Computed values

## Al2 Ge2 Se1 Te1 [R3m]
r²SCAN+rVV10 results
formation energy: -0.4 eV atom⁻¹

## CuInTe2 [P-3m1], no spin
r²SCAN+rVV10 results
calculated band-gap energy: 0.0 eV
measured: CuInTe2 (chalcopyrite, I-42d): band gap 0.95 eV (298 K)

## Mn$_{2}$Rh$_{2}$S$_{5}$ (manganese rhodium sulfide) [P$\bar{4}$m2]
r²SCAN+rVV10 results
theoretical density: 4.89 g cm⁻³
decomposition energy (negative if stable): 51 meV atom⁻¹
cohesive energy E$_{c}$: 4.57 eV atom⁻¹

## FeS (iron(II) sulfide) [P321]
r2SCAN results
atomic volume: 15 Å3/atom
measured: FeS (P-62c): volume 15.09 Å³/atom (diffraction)

## Y$_{3}$MnO$_{6}$ (yttrium manganese oxide) [R$\bar{3}$]
r²SCAN+U results
formation energy: -3.5 eV atom⁻¹

## MgSc3GeN5 [Pm]
r2SCAN results
atomic volume: 12 Å3/atom

## Cu$_{2}$FeF$_{6}$ (copper iron fluoride) [P2$_{1}$]
r²SCAN+U results
theoretical density: 4.68 g cm⁻³
decomposition energy (negative if stable): 20 meV atom⁻¹

## SrAu$_{4}$S$_{3}$ (strontium gold sulfide) [R$\bar{3}$c]
r2SCAN results
atomic volume: 23 Å3/atom

## Ba3MoOSe4 [P-1]
r2SCAN results
formation energy: -2.0 eV atom⁻¹

## Zr$_{2}$TiO$_{6}$ (zirconium titanium oxide) [Fddd], (1 3 0) surface
r2SCAN results
surface energy per unit area: 0.9 J/m2

## MnHfO$_{3}$ (manganese hafnium oxide) [R$\bar{3}$]
r2SCAN results
magnetic moment per atom: 0.0 μB/atom

## CuBeO$_{2}$ (copper beryllium oxide) [P4$_{2}$/mmc], double counting: following, bands: pbesol, kelvin: 600
PBEsol+DMFT at 600 K results
share of the density of states projected onto magnetic ions at the poorer gap edge in dynamical mean-field theory (0 if there is no gap or a wide band sets it): 38 %

## fluorite-type barium chloride
r²SCAN+rVV10 results
magnetic moment per atom: 0.0 μB/atom

## MnFeIn$_{2}$O$_{6}$ (manganese iron indium oxide) [P31m]
r²SCAN+U results
E(trial's own order) − E(lowest order found, collinear or not): 10.7 meV per magnetic atom
stabilisation energy of non-collinear magnetic order at fixed crystal structure: 11.8 meV per magnetic atom
angle between moments on the nearest non-collinearly aligned neighbours: 120 degrees
noncollinear (NCL) energy gain ΔE vs. the lowest collinear (CL) state: 10.7 meV per magnetic atom
energy lowering from the most stable planar or collinear to a non-coplanar spin structure: 0.0 meV per magnetic atom
ΔE = E(FM) − E(lowest order, noncollinear included): 103 meV per magnetic atom

## Cu1 Li1 N4 Ni2 Sr4 [Cmmm], nonmagnetic calculation
r2SCAN results
calculated band-gap energy: 0.0 eV

## Sr2Ga2O5 [Pbca]
r²SCANh results
magnetic moment per atom: 0.0 μB/atom

## Sr5P2O2 [Pnma]
r2SCAN results
calculated band-gap energy: 1.8 eV

## La$_{3}$Nb$_{2}$Ge$_{2}$ (lanthanum niobium germanide) [Pmma]
r2SCAN results
magnetic moment per atom: 0.0 μB/atom

## C2 Mg19 N7 O1 S2 Sb1 [P6$_{3}$/mmc]
r2SCAN results
magnetic moment per atom: 0.0 μB/atom

## BaY2Mg2C3 [P4mm]
r2SCAN results
remark: the magnetic order is undecided
magnetic moment per atom: 0.0 μB/atom

## CaZr$_{5}$C$_{3}$ (calcium zirconium carbide) [P2/c]
r2SCAN results
remark: the magnetic order is undecided
magnetic moment per atom: 0.0 μB/atom

## RbCdInBi2 [P2/m], (100) surface
r²SCAN+rVV10 results
surface energy per unit area: 0.4 J/m2

## Mn-Al compound Mn$_{3}$Al$_{5}$ [I4/mmm]
r2SCAN results
max. atomic moment: 3.16 μ_B
J$_{s}$: 0.29 T
absolute spin polarisation at the Fermi level: 24 %
energetic preference for ferromagnetism over the lowest-lying alternative ordering: -40.9 meV per magnetic atom

## Cu1 Li1 Si1 Te4 Tl2 [Ima2]
HSE06 with spin-orbit coupling results
calculated band-gap energy: 0.7 eV